DFT results

Q: What does PBEsol give for BaSrLaTaO6 (#8) (under uniaxial strain of -3% in the [001] direction)?
A: The cell volume per atom is 15.3 Å³ per atom.

Q: What does r2SCAN+D3(BJ) give for C3H5NS2 (#2)?
A: The cell volume per atom is 10.9 Å³ per atom.
Measurements on it find a volume of 11.34 Å³/atom (120 K, diffraction).

Task: estimate the PET-MAD-S 1.6 (machine-learned potential) result for In7Pb5 (#25).
Answer: cell volume per atom 28.4 Å³ per atom

Task: estimate the optB86b-vdW result for TiTaRu2Al4 (#99).
Answer: cell volume per atom 15.7 Å³ per atom

Q: What does AM05 give for YTaGe (#129)?
A: The cell volume per atom is 20.5 Å³ per atom.

Q: What does r2SCAN give for AgGaSe2O8 (#12) (under uniaxial strain of +1.2% in the [001] direction)?
A: The cell volume per atom is 13.4 Å³ per atom.

Q: What does r2SCAN give for Pb2Zn3Se5 (#160) (under 3 GPa)?
A: The cell volume per atom is 26.6 Å³ per atom.

Task: estimate the r2SCAN result for ZrRuFeSn (#216).
Answer: cell volume per atom 15.9 Å³ per atom

Q: What does r2SCAN give for gamma-TiAl (#123) (under uniaxial strain of -1% in the [001] direction)?
A: The cell volume per atom is 16.0 Å³ per atom.

Q: What does HSE06 give for Ba2ZnWO6 (#225)?
A: The cell volume per atom is 13.4 Å³ per atom.
Experiment gives it a volume of 13.37 Å³/atom (diffraction).

Task: estimate the rev-vdW-DF2 result for SnS2 (#166) (under uniaxial strain of +2.4% in the [1-100] direction).
Answer: cell volume per atom 23.7 Å³ per atom

Q: What does r2SCAN+D3(BJ) give for Pd5SnTe2 (#139) (+1% (001) biaxial strain)?
A: The cell volume per atom is 19.8 Å³ per atom.